Computed values

crystal; space group; case; method; remark; result; measured
WCu2Al; P4/mmm; -; PBEsol+SOC; -; "DOS within ~0.2 eV of EF 0.260 states/eV per atom; average Fermi velocity 6.482 10⁵ m/s"; -
S5 Te3 V3 Zr1; P3m1; in the Hf3ZrS5Te3 lattice; r²SCAN+D3(BJ); without LO-TO splitting; highest-frequency Γ mode without LO–TO splitting 312 1/cm; -
ordered NbAs0.25P0.75; C2; -; PBEsol; -; "DOS within ~0.2 eV of EF 0.117 states/eV per atom; Hill shear modulus 112.6 GPa; Young's modulus E in the Hill approximation 283.6 GPa; νH 0.260; longitudinal wave speed cL in a polycrystal 7.027 km s⁻¹; speed of sound (shear waves, polycrystal) 4.004 km s⁻¹"; -
Cd1 La1 Mg1 Sc1; Imm2; -; HSE06; -; V/N 27 Å^3/atom; -
BaPbO3; R3m; -; PBEsol; -; lowest zone-center optical phonon frequency (negative if imaginary) 37.88 1/cm; -
8H-silicon carbide; -; -; PET-MAD-S 1.6 (machine-learned potential); -; V/N 10 Å^3/atom; volume 10.34 Å³/atom (8-layer polytype, diffraction)
Co2 Cu1 Nb1; P4/mmm; -; RPA@r²SCAN; -; enthalpy of formation 0.0 eV atom⁻¹; -
C3 N3 Ta1 Ti5; P4mm; -; r²SCAN+SOC; -; theoretical band-gap energy 0.0 eV; -
Al4 As1 In1 P4; R3m; -; vdW-DF-C09; -; hole effective mass (harmonic mean over directions) 0.334 mₑ; -
C2 Ga2 Nb3 V1; P3m1; -; TPSS; -; V/N 14 Å^3/atom; -
ilmenite-type magnesium metasilicate; -; -; rev-vdW-DF2; -; energy difference ΔE with respect to the Cmcm phase -128.1 meV atom⁻¹; -
ordered NiGa0.5Al0.5; P4/mmm; -; vdW-DF-cx; -; V/N 12 Å^3/atom; -
As1 In3 P2; P63mc; -; TM; -; hole effective mass (harmonic mean over directions) 0.121 mₑ; -
A7 P; R-3m; -; WC+SOC; -; "DOS within ~0.2 eV of EF 0.207 states/eV per atom; average Fermi velocity 6.534 10⁵ m/s"; -
Bi1 Ni1 Te1; P3m1; -; rVV10; -; V/N 25 Å^3/atom; -
Al2 Ga1 N5 Sc2; R-3m; -; PBEsol; doubtful: the k-mesh, or the interpolation on it, may be too coarse; "directionally averaged lattice thermal conductivity κL at 300 K 9.929 W m⁻¹ K⁻¹; lattice thermal conductivity in the c direction at 300 K 5.876 W m⁻¹ K⁻¹; isotropic average of the lattice thermal conductivity tensor at 300 K in the absence of isotopic disorder 9.951 W m⁻¹ K⁻¹"; -